Computed values

Formula  Symmetry  System  Theory  Remark  Result  expt.
ordered Hf1.5Ti0.5Pd  P4mm  (001) biaxial strain, ε∥ = -2.4%, ε⊥ = 0  MACE-MPA-0 (machine-learned potential)  -  lowest optical phonon frequency at Γ (imaginary shown as negative) 64.00 cm⁻¹  -
ordered SnS0.5Te0.5  Pmn21  -  rVV10  without LO-TO splitting  ω_max(Γ) 239 cm⁻¹  -
chalcopyrite CuInTe2  -  (110) plane strained biaxially by -0.5%  PBEsol  -  lowest optical phonon frequency at Γ (imaginary shown as negative) 47.37 cm⁻¹  -
In7P2As5  R3m  -  PET-OMAD-S (machine-learned potential)  -  bulk modulus K 55 GPa  -
Li2Al2SSe3  C2  -  r2SCAN  without LO-TO splitting  ω_max(Γ) 416 cm⁻¹  -
ordered In0.5Al0.5N  R-3m  (0001) plane strained biaxially by +1.2%  WC  -  calculated Eg (direct) 2.107 eV  In0.5Al0.5N (alloy, wurtzite, P63mc): optical gap = 2.56 eV (film, sputtered on sapphire, degenerate n-type 10^20-10^21 cm-3, Burstein-Moss shifted)
MgZn4S3Te2  Imm2  -  vdW-DF-C09  -  directionally averaged hole effective mass (harmonic mean) 0.597 m_e  -
CsRb2InCl6  R3  -  optB88-vdW  doubtful: it includes the strain energy of another functional's geometry  heat of formation -1.86 eV/atom  -
wurtzite InAs  -  +0.8% [0001] uniaxial strain  SCAN0  -  atomic volume 27.7 A^3/atom  unstrained InAs (F-43m): volume = 27.79 Å³/atom (diffraction)
CaAg2SiS3Se  P1  -  PET-OMAD-S (machine-learned potential)  -  atomic volume 21.2 A^3/atom  -
Cs2AgAlCl6  Fm-3m  using the Cs2KAlCl6 cell parameters  M08-SO  -  calculated Eg (direct) 6.509 eV  -
ScZrIr2  Cmmm  -  HSE06  doubtful: it includes the strain energy of another functional's geometry  heat of formation -1.09 eV/atom  -
anti-CdI2-type Ti2O  P-3m1  -  HSE06  -  calculated VBM–CBM gap 0.00 eV  -
ordered MoS1.75Te0.25  R3m  -  PET-MAD-S 1.6 (machine-learned potential)  without LO-TO splitting  ω_max(Γ) 445 cm⁻¹  -
SnGe  Pmna  -  PBEsol  -  electronic density of states near the Fermi level (within about 0.2 eV) 0.107 states/eV per atom  -
Ag2ZnSiSe2S2  C2  -  r2SCANh  -  atomic volume 22.4 A^3/atom  -
ZnHfN2  P3m1  20 GPa  r2SCAN  -  atomic volume 11.0 A^3/atom  -
MoN  P63/mmc  (11-20) plane strained biaxially by -1.2%  SevenNet-0 (machine-learned potential)  -  lowest optical phonon frequency at Γ (imaginary shown as negative) 85.96 cm⁻¹  -
In2Au2Ag  P-3m1  -  mBEEF  -  atomic volume 20.9 A^3/atom  -
Ca2BiSb2  Immm  -  optB86b-vdW  -  electronic density of states near the Fermi level (within about 0.2 eV) 0.423 states/eV per atom  -
Tl2MnSnSe4  I-42m  -  PBEsol+U  -  net magnetic moment μ 0.00 μB per atom  -
ordered AlAs0.2Sb0.8  Imm2  -  PBEsol  -  lowest optical phonon frequency at Γ (imaginary shown as negative) 53.75 cm⁻¹  -
SrLaAgIn  F-43m  -  HSE06  -  C44 27.65 GPa; Poisson's ratio νH in the Hill approximation 0.294; longitudinal wave velocity of the polycrystalline aggregate 3.283 km/s; transverse sound velocity vt of the polycrystalline aggregate 1.774 km/s; Debye temperature from elastic constants 187.9 K  -
SbSe  P-3m1  -  PET-OMat-S+D3(BJ) (machine-learned potential)  without LO-TO splitting  ω_max(Γ) 198 cm⁻¹  -